Q: What does MACE-MPA-0 (machine-learned potential) give for SrPbZr2O6 (Pmm2) (+1.6% biaxial strain in the (010) plane)?
A: The strain energy Es is 5.216 meV per atom and the average of the two in-plane principal stresses (tension taken as positive) is 3.276 GPa.

Task: estimate the PET-OMat-S (machine-learned potential) result for cubic ScHfIr4 (F-43m).
Answer: isotropic shear modulus μ (Hill approximation) 101.5 GPa, Hill-averaged Young's modulus 265.6 GPa, elastic stiffness c11 333.5 GPa, elastic stiffness c12 179.8 GPa and elastic stiffness c44 122.2 GPa

Task: estimate the PBE result for cubic NiCu3 (Pm-3m).
Answer: softest optical mode frequency at q = 0 (negative if unstable) 172.2 cm-1

Task: estimate the LDA result for cubic zinc telluride (F-43m).
Answer: cell volume per atom 27.8 A^3/atom
In the lab, it shows a volume of 28.22 Å³/atom (diffraction).

Q: What does PET-OMat-S (machine-learned potential) give for BaSrTi2O6 (P4/mmm) (remark: doubtful: the cells may differ in a second way, such as a distortion that only some of them made, so their differences needn't come from the stated change)?
A: The ΔE vs. Amm2 order is 9.505 meV per atom.

Q: What does PBE+D3(BJ) give for trigonal Ta2WMoSe8 (P3m1) (-3% biaxial strain in the (0001) plane)?
A: The strain perpendicular to the (0001) plane is 0.939 %.

Q: What does PBE0@PBE give for Li2TaNbO6 (R-3) (+2% biaxial strain in the (0001) plane)?
A: The computed bandgap is 5.42 eV.

Task: estimate the r²SCAN+rVV10 result for orthorhombic SrPbHf2O6 (Amm2) (-0.8% uniaxial strain along [010]).
Answer: computed bandgap 3.91 eV

Task: estimate the PET-OMAD-S (machine-learned potential) result for orthorhombic ZrTa3Si4 (Pmm2).
Answer: enthalpy of formation -0.39 eV per atom

Q: What does PBEsol give for Hg3Sb2 (Pn-3m)?
A: The DOS near EF (about ±0.2 eV) is 0.444 states/eV per atom.

Task: estimate the r²SCAN result for InGa5N6 (Cm).
Answer: computed bandgap 1.77 eV

Task: estimate the PET-OMat-S (machine-learned potential) result for HfVMn (Imma) (+2% uniaxial strain along [001], other dimensions held).
Answer: strain energy Es 4.230 meV per atom and axial stress under uniaxial loading (tensile positive) 4.497 GPa

Q: What does LDA give for cubic germanium disulfide (Pa-3)?
A: The compression modulus is 90 GPa.
As measured, GeS2 (amorphous) has a bulk modulus of 13.5 GPa.

Task: estimate the PBEsol result for tetragonal PbTiO3 (P4mm) (remark: doubtful: it relaxed to a cell whose proportions differ from the given one's by over 8%).
Answer: cell volume per atom 12.7 A^3/atom
In the lab, PbTiO3 (P4mm) shows a volume of 12.67 Å³/atom (158 K, diffraction).

Q: What does PBEsol give for FeAs2S4 (Pnma) (at 3 GPa) (remark: doubtful)?
A: The hole effective mass mh* harmonically averaged over directions is 1.976 m₀.

Task: estimate the HSE06 result for rhombohedral Mn2ZrTiO6 (R3) (+2.4% biaxial strain in the (0001) plane) (remark: not the ground state).
Answer: computed bandgap 2.38 eV